DFT results

At the GW (G0W0 from HSE06) level, La2Y2O4I3Br in I4mm (on the lattice of La2Bi2O4I3Br) shows a computed bandgap of 5.64 eV.
According to HSE06, Au1 Hf2 Ni2 in #127 (-1% isotropic strain within the (100) plane) has a computed bandgap of 0.00 eV.
At the evGW0@r²SCAN level, wolframite-type scandium tantalate (uniaxial strain ε = +2.4% along [010]) shows a computed bandgap of 6.35 eV.
At the HSE06 level, cubic CaRuO3 in Pm-3m shows a computed bandgap of 0.00 eV. In experiments on CaRuO3 (Pnma), the band gap is 0 eV (a metal, no gap).
According to optB88-vdW, CrSn2 in P6222 (+1.5% biaxial strain in the (0001) plane, other dimensions held) has a computed bandgap of 0.00 eV.
According to MS-PBEl, Ge5 Se7 in #12 has a computed bandgap of 0.00 eV.
According to SCAN, Hf1 Pt6 Y1 in #123 has a computed bandgap of 0.00 eV.
According to LAK, Cr1 Ru5 in #189 has a computed bandgap of 0.00 eV.
According to r²SCAN, Au3 In2 Ni1 Sn3 in #156 has a computed bandgap of 0.00 eV.
According to rev-vdW-DF2, Mo3 Se2 Te6 Ti1 in #156 has a computed bandgap of 0.00 eV.
According to r²SCAN0, C2 Ge1 Si1 in #156 (under an applied pressure of 2 GPa) has a computed bandgap of 3.58 eV.
At the HSE06 level, Cd6 S3 Se4 Sn1 in #8 (+2% isotropic strain within the (001) plane) (remark: doubtful) shows a computed bandgap of 0.42 eV.
According to vdW-DF-cx, brannerite-type zinc metavanadate (uniaxial strain ε = +1% along [001]) has a computed bandgap of 2.29 eV. Measurements on unstrained ZnV2O6 (C2/m) find a band gap of 2.09 eV (powder, diffuse reflectance).
According to r²SCAN, Ta2Co2Al in P4/mbm (+3% biaxial strain in the (001) plane, other dimensions held) has a computed bandgap of 0.00 eV.
According to BEEF-vdW, AsSb2Te4 in R-3m has a computed bandgap of 0.00 eV.
At the optB86b-vdW level, Cr1 Mo2 N4 Ru1 in #164 (P3̄m1 site ordering, fraction of unlike pairs = 18%) shows a computed bandgap of 0.00 eV.
According to CAM-B3LYP, C10HgMn2O10 in P-1 has a computed bandgap of 6.75 eV.
According to HSE06+D3(BJ), C10H8BrN3O2 in P21/m (+1% biaxial strain in the (001) plane) has a computed bandgap of 3.36 eV.
At the GW (G0W0 from HSE06) level, Ba1 O4 Sn1 Sr1 in #36 shows a computed bandgap of 5.20 eV.
At the HSE12 level, HfTiNbSn in P4mm shows a computed bandgap of 0.00 eV.
According to M06-HF, Ba1 Cu2 Se2 in #62 (+3% equibiaxial strain in (001), other strain components zero) has a computed bandgap of 7.11 eV. In the lab, unstrained Ba1 Cu2 Se2 (Pnma) shows a band gap of 1.63 eV (diffuse reflectance).
At the r²SCAN level, Al1 As2 Ga1 in #160 shows a computed bandgap of 1.46 eV.
At the HSE06 level, Ba1 O3 Ta1 in #221 shows a computed bandgap of 0.00 eV.
According to HSE06, In5 Sc3 in #65 has a computed bandgap of 0.00 eV.